NbZr2O6 [P-3m1] was studied in MACE-MPA-0 (machine-learned potential), where its volume per atom equals 11 Å³/atom.
Within MACE-MPA-0 (machine-learned potential), Ga3AlAs4 [Amm2] is found to have a volume per atom of 24 Å³/atom.
Within GFN1-xTB (tight binding), anatase (titanium dioxide) (uniaxial [001] strain of +2.4%) is found to have a volume per atom of 10 Å³/atom. As measured, unstrained TiO2 (I41/amd) has a volume of 11.36 Å³/atom (diffraction).
Zn₅CdS₆ [P3m1] (at 1 gigapascals) was studied in PET-OMAD-S (machine-learned potential), where its volume per atom equals 20 Å³/atom.
Within PBEsol, MoPAs [Cm] (+0.8% uniaxial strain along [100]) is found to have a volume per atom of 16 Å³/atom.
Ba2LaTaO6 [R-3] (+4.5% biaxial strain in the (0001) plane) was studied in r2SCAN, where its volume per atom equals 17 Å³/atom.
SiSn [P6₃/mmc] was studied in GFN1-xTB (tight binding), where its volume per atom equals 19 Å³/atom.
Within RPBE, Mo2TaN3 [P-3m1] (at 1.5 GPa) is found to have a volume per atom of 10 Å³/atom.